HfNiSi (F-43m), +2.25% uniaxial strain along [001], other dimensions held / GW (G0W0 from PBEsol) / calculated smallest valence-to-conduction band gap at the same k-point: 1.776 eV
orthorhombic VWMoSi6 (Fmm2, No. 42) / PET-MAD-S 1.6 (machine-learned potential) / G_Hill: 170.7 GPa / VRH Young's modulus: 394.8 GPa
tetragonal ordered Ge0.2Si0.8C (I-4m2, No. 119) / DFT (PBE) / calculated E_g: 1.4 eV
rutile GeO2 (P42/mnm), at 10 GPa / DFT (PBE) / softest optical mode frequency at q = 0 (negative if unstable): 131.6 1/cm / relative permittivity ε_r (electronic contribution, averaged over directions): 4.368 / directionally averaged long-wavelength refractive index: 2.090 / refractive index difference n_e − n_o: 0.079 [experiment: GeO2 (P42/mnm) at ambient pressure: electronic permittivity = 4.4 (along c); GeO2 (hexagonal, P3121) at ambient pressure: size of the birefringence = 0.04; GeO2 (tetragonal, rutile, P42/mnm) at ambient pressure: refractive index = 2.05]
W2SnMoSe4Te4 (Cm), -1% biaxial strain in the (100) plane / rev-vdW-DF2 / density of states within about 0.4 eV of the Fermi energy: 0.236 states/eV per atom / E_strain: 2.237 meV/atom / average in-plane normal stress (+ tensile, − compressive): -1.370 GPa
NiCu (P-6m2) / DFT (PBEsol) / D_calc: 9.401 g/cm^3 / ⟨d_NN⟩: 2.467 Å / lattice constant a: 2.467 Å / unit-cell edge length c: 4.097 Å / minimum distance from Ni to any other atom: 2.467 Å
FeTaS4 (P-6m2) / DFT (r2SCAN) / density of states within about 0.2 eV of the Fermi energy: 0.574 states/eV per atom / DOS spin polarization near E_F: 3.87 % / largest local spin magnetic moment μ_spin: 2.080 μ_B
trigonal Fe3Co2Ni (P-3m1, No. 164) / DFT (PBEsol) / average volume per atom: 11 A^3/atom
ordered Sn0.5Ge0.5O, ultrathin sheet / WC / average electron effective mass: 0.90 m₀
trigonal ordered MoS0.25Se1.75 (P3m1, No. 156), -1.5% biaxial strain in the (0001) plane / DFT (LDA) / hole conductivity effective mass (directional harmonic mean): 1.206 m₀
monoclinic InGaScAlO6 (Cm, No. 8), +1.5% uniaxial strain along [010] / DFT (LDA) (remark: doubtful: it includes the strain energy of another functional's geometry) / E_strain: 4.102 meV/atom
hexagonal NaMgP (P63mc, No. 186), +2.25% biaxial strain in the (0001) plane / GW (G0W0 from LDA) / calculated smallest valence-to-conduction band gap at the same k-point: 1.632 eV